With PBEsol, we obtain for ruthenium dioxide (P42/mnm) a density of states within about 0.2 eV of the Fermi level of 0.583 states/eV per atom. With HSE06, we obtain for Mg4SeSTe2 (P1) a density of 3.354 g/cm³, a mean distance to the nearest neighbour of 2.570 Å, a lattice constant a of 7.464 Å, a lattice constant b of 7.484 Å and a lattice constant c of 8.690 Å. With r2SCAN, we obtain for In5GaAl2N2P6 (Cm) (under uniaxial strain of +2% in the [001] direction) an energy relative to the unstrained cell of 2.936 meV/atom and a uniaxial stress, positive in tension of 2.305 GPa. Calculations on C10H10Cl2CdN6O2 (P-1) (+2.4% (001) biaxial strain) with r2SCAN+D3(BJ) (remark: doubtful) yield a mean electron effective mass of 4.09 electron masses. With MACE-MPA-0 (machine-learned potential), we obtain for Ta7Pd6 (R-3m) (remark: without LO-TO splitting) a highest zone-center phonon frequency of 316 cm⁻¹. With HSE06, we obtain for Y3HfO (Pm-3m) a formation energy of -1.04 eV per atom. Calculations on IrNO2F6 (Cmmm) with rev-vdW-DF2 yield a density of states within about 0.2 eV of the Fermi level of 0.700 states/eV per atom, a spin polarisation near the Fermi level of -99.97 % and a largest spin moment on one atom of 1.223 μB. Calculations on tin selenide (P-6m2) with HSE12s yield a calculated band gap of 0.00 eV. As measured, SnSe (Pnma) has a band gap of 0.88 eV (polycrystal, 95% dense, UV-Vis-NIR reflectance). Calculations on PbHg2S3 (Cc) with PBEsol yield an onset of strong absorption (10 per μm) of 1.542 eV, a reflectance at 589 nm of 34.15 %, a refractive index at 589 nm of 3.398, an extinction coefficient at 589 nm of 1.140, a refractive index at 193 nm of 1.646 and an extinction coefficient at 193 nm of 1.753. With r2SCAN+rVV10, we obtain for RuPtCu2Al2 (Fmm2) (at the lattice parameters of RuCoCu2Al2) a density of states within about 0.2 eV of the Fermi level of 0.698 states/eV per atom. With SCAN+rVV10, we obtain for Co3Pt2Ni3 (R-3m) a density of states within about 0.2 eV of the Fermi level of 0.784 states/eV per atom, a spin polarisation near the Fermi level of -63.44 % and a largest spin moment on one atom of 2.119 μB. Calculations on MgCd3SeTe3 (P3m1) (-1.2% (0001) biaxial strain) with LDA yield an energy relative to the unstrained cell of 2.846 meV/atom and a mean in-plane stress, positive in tension of -0.937 GPa. Calculations on V5Se4 (I4/m) (+0.75% (001) biaxial strain) with PBEsol (remark: doubtful: the average over energy may be far from the value at the Fermi level itself, and can even change the other way) yield a density of states within about 0.2 eV of the Fermi level of 0.697 states/eV per atom. With PET-OMat-S (machine-learned potential), we obtain for Ga2SSe2 (Cc) a volume of 25.4 Å³ per atom. With WC, we obtain for MnSnCl6 (P312) (at the lattice parameters of MgSnCl6) a net magnetic moment of 0.62 μB per atom. With r2SCAN+D3(BJ), we obtain for Ca2ZnO3 (Immm) a volume of 12.2 Å³ per atom. With GW (G0W0 from PBEsol), we obtain for Zn4SiGe3O12 (Cm) (+3% (010) biaxial strain, out-of-plane dimension fixed) a calculated band gap of 5.20 eV. Calculations on CSi7 (P-4m2) with PBEsol yield a density of states within about 0.2 eV of the Fermi level of 0.060 states/eV per atom, a shear modulus (Hill average) of 65.88 GPa, a Young's modulus (Hill average) of 164.2 GPa, an elastic constant C11 of 191.2 GPa, an elastic constant C12 of 57.11 GPa and an elastic constant C13 of 72.96 GPa. Calculations on Ni5CuAl4 (P4/mmm) with LDA (remark: doubtful: it includes the strain energy of another functional's geometry) yield a formation energy of -0.55 eV per atom. Calculations on C12H10P2Te2 (P1) with rVV10 yield a calculated smallest direct gap of 0.815 eV. With MACE-MPA-0 (machine-learned potential), we obtain for ErCu2As2 (P-3m1) a volume of 18.5 Å³ per atom. Calculations on Ca2CrAs3 (P-1) with r2SCAN yield a volume of 23.1 Å³ per atom. Calculations on ScAl6GaN8 (P3m1) (under uniaxial strain of +2.4% in the [0001] direction) with r2SCAN yield a median energy of the optical transitions of 8.583 eV, an energy relative to the unstrained cell of 6.138 meV/atom and a uniaxial stress, positive in tension of 7.774 GPa. Calculations on Hf2CrPt (P4/mmm) with PBEsol yield a longitudinal speed of sound in a polycrystal of 4.242 km/s, a transverse speed of sound in a polycrystal of 2.129 km/s and an elastic Debye temperature of 277.9 K. Calculations on BaAg2ZnSb (Imm2) with HSE06 yield a calculated band gap of 0.00 eV. Calculations on ScPd6Sb (P4/mmm) (-1.2% biaxial strain in the (100) plane) with r2SCAN yield a density of states within about 0.2 eV of the Fermi level of 0.324 states/eV per atom, an energy relative to the unstrained cell of 4.043 meV/atom and a mean in-plane stress, positive in tension of -3.366 GPa. With LAK, we obtain for Cs4TaNb3N8 (P-4) a mean electron effective mass of 0.44 electron masses. With PBEsol, we obtain for HfTa2WO10 (P4) (at 10 GPa) a median energy of the optical transitions of 7.046 eV. Calculations on CoNi (Pmma) (at p = 20 GPa) with PBEsol yield a Poisson's ratio (Hill average) of 0.316, a longitudinal speed of sound in a polycrystal of 7.137 km/s, a transverse speed of sound in a polycrystal of 3.703 km/s and an elastic Debye temperature of 578.8 K. With HSE06, we obtain for Sr2BiTaO6 (Fm-3m) (at the lattice parameters of Ba2BiTaO6) a calculated band gap of 3.43 eV. With r2SCAN, we obtain for Mo5CrN6 (C2/m) a density of states within about 0.4 eV of the Fermi level of 0.492 states/eV per atom, a spin polarisation near the Fermi level of 6.93 % and a largest spin moment on one atom of 2.549 μB. Calculations on Ce4Pt3AuIn2 (Amm2) with PBEsol yield an elastic Debye temperature of 214.8 K.